First-principles data

| compound | symmetry | measured | method | result |
|---|---|---|---|---|
| AuScO2 | P63/mmc | - | DFT-r2SCAN | D_calc 8.24 g/cm³; energy relative to competing phases 17 meV atom⁻¹; cohesive energy 5.71 eV atom⁻¹ |
| Li28Zr17N32 | Cm | - | DFT-r2SCAN | D_calc 4.49 g/cm³; energy relative to competing phases 26 meV atom⁻¹; cohesive energy 5.17 eV atom⁻¹ |
| Sr3Pt2Sb2HI | R3m | - | r2SCAN+rVV10 | D_calc 7.08 g/cm³; energy relative to competing phases 20 meV atom⁻¹; cohesive energy 4.21 eV atom⁻¹; density of states at the Fermi energy 0.32 per eV per atom |
| TmLuCl6 | R-3 | - | DFT-r2SCAN | D_calc 4.26 g/cm³; energy relative to competing phases 24 meV atom⁻¹ |
| CsHf2Sb2O | P4/mmm | - | DFT-r2SCAN | D_calc 7.29 g/cm³; energy relative to competing phases -5 meV atom⁻¹; cohesive energy 4.97 eV atom⁻¹; density of states at the Fermi energy 0.41 per eV per atom |
| Zr2N2Po | P21/c | - | DFT-r2SCAN | D_calc 7.29 g/cm³; cohesive energy 6.17 eV atom⁻¹ |
| AgCo2O4 | P2/m | - | DFT-r2SCAN | D_calc 5.78 g/cm³; energy relative to competing phases 38 meV atom⁻¹; cohesive energy 4.40 eV atom⁻¹; density of states at the Fermi energy 0.28 per eV per atom |
| copper(I) selenide | P-1 | Cu2Se (phase not stated): density = 6.8 g/cm³, cohesive energy = 3.34 eV per atom (heats of formation) | DFT-r2SCAN | D_calc 6.88 g/cm³; energy relative to competing phases 40 meV atom⁻¹; cohesive energy 3.56 eV atom⁻¹ |
| Cs2Pt | P63/mmc | - | r2SCAN+rVV10 | D_calc 7.08 g/cm³; cohesive energy 2.65 eV atom⁻¹ |
| MgHg8Zn3S12 | Fmm2 | - | DFT-r2SCAN | D_calc 6.39 g/cm³; energy relative to competing phases 33 meV atom⁻¹; cohesive energy 2.40 eV atom⁻¹ |
| ZrIBr2 | C2 | - | r2SCAN+rVV10 | D_calc 4.77 g/cm³; energy relative to competing phases 37 meV atom⁻¹; cohesive energy 3.96 eV atom⁻¹ |
| Ca3BeV12O32 | Cm | - | DFT-HSE06 | D_calc 3.20 g/cm³; energy relative to competing phases 51 meV atom⁻¹ |
| Be2Au4O5(OH)3F3 | P21/m | - | r2SCAN+rVV10 | D_calc 7.69 g/cm³; energy relative to competing phases 54 meV atom⁻¹; cohesive energy 4.00 eV atom⁻¹ |
| wurtzite indium antimonide | - | InSb (F-43m): cohesive energy = 2.81 eV per atom (with the zero-point energy taken out); InSb (cubic, F-43m): density = 5.789 g/cm³ (single crystal, 298 K) | r2SCAN+rVV10 | D_calc 5.67 g/cm³; energy relative to competing phases 9 meV atom⁻¹; cohesive energy 2.91 eV atom⁻¹ |
| Fe4Ge2B | I4/mcm | - | DFT-r2SCAN | D_calc 7.51 g/cm³; cohesive energy 4.72 eV atom⁻¹; density of states at the Fermi energy 0.542 per eV per atom |
| CoAlSi | F-43m | - | DFT-r2SCAN | D_calc 4.67 g/cm³; energy relative to competing phases 106 meV atom⁻¹; cohesive energy 4.65 eV atom⁻¹; density of states at the Fermi energy 0.62 per eV per atom |